Calculations on VTaCN (P3m1) with SevenNet-0 (machine-learned potential) yield a lowest optical phonon at the zone centre (negative if imaginary) of 58.22 cm⁻¹. Calculations on hafnium nitride bromide (Pmmn, no. 59) (pressure: 6 GPa) with PBE+D3(BJ) yield a longest distance from Hf to its first shell of neighbours of 2.115 Å and a change in volume of -10.93 %. Calculations on B1 germanium carbide with DFT (LDA) yield a volume of 10 Å³ per atom. Calculations on a 2D slab of GeSb2Se4 with DFT-PBE (remark: doubtful) yield an electron affinity of 4.8 eV. Calculations on GeZrO4 (R-3m) (on the lattice of HfZrO4) with DFT-PBEsol yield a mean electron effective mass of 0.40 electron masses. With DFT (LDA), we obtain for willemite-II trisilicon tetranitride a volume of 9 Å³ per atom. In experiments on Si3N4 (P63/m), the volume is 10.40 Å³/atom (295 K, diffraction). With hybrid DFT (HSE06), we obtain for Sc2Ge2Se5 (P-3m1, no. 164) a calculated smallest direct gap of 1.270 eV. Calculations on Sr2TlAsI2 (P-6m2) with PET-MAD-S 1.6 (machine-learned potential) yield a volume of 38 Å³ per atom. With DFT (r2SCAN), we obtain for NiCoGe2 (Pmc21, no. 26) (biaxially strained by -1% in the (100) plane) a volume of 13 Å³ per atom. With PET-OMat-S+D3(BJ) (machine-learned potential), we obtain for ordered Hf0.25Zr0.75O2 (Amm2, no. 38) (biaxially strained by -1% in the (001) plane) a volume of 11 Å³ per atom. Calculations on AlScInN3 (P3m1, no. 156) (lattice fixed to that of InGaAlN3) with DFT-PBEsol yield a calculated smallest direct gap of 1.390 eV. Calculations on AlB2-type chromium diboride with SCAN yield a density of states within about 0.2 eV of the Fermi level of 0.418 states/eV per atom, a mean Fermi velocity of 3.749 10⁵ m/s, a spin polarisation near the Fermi level of 57.69 % and a largest spin moment on one atom of 1.906 μB. In the lab, it shows an ordered moment of 0.5 μB (hexagonal C32 (AlB2-type), single crystal, for Cr, neutron scattering). With DFT-PBE, we obtain for Ga6Mn9La2Tm (P6/mmm, no. 191) a lattice constant a of 9.225 Å and a lattice constant c of 4.201 Å. With DFT-PBEsol, we obtain for CuSr2O2Br (R-3m, no. 166) a lattice constant a of 4.015 Å, a lattice constant c of 28.15 Å, a density of 4.445 g/cm³ and a mean distance to the nearest neighbour of 2.239 Å. In the lab, it shows a = 4.024, c = 28.511 Å (diffraction). Calculations on ordered W0.5Mo0.5SSe (P3m1, no. 156) (biaxially strained by -1.5% in the (0001) plane) with PBE+D3(BJ) yield a lattice constant a of 3.165 Å, a lattice constant c of 12.48 Å, a density of 7.698 g/cm³, a mean distance to the nearest neighbour of 2.438 Å, a shortest distance from Mo to its first shell of neighbours of 2.393 Å and a longest distance from Mo to its first shell of neighbours of 2.515 Å. With DFT (LDA), we obtain for Mn2K2O3 (P21/c, no. 14) (biaxially strained by -2.25% in the (100) plane) a largest spin moment on one atom of 4.698 μB.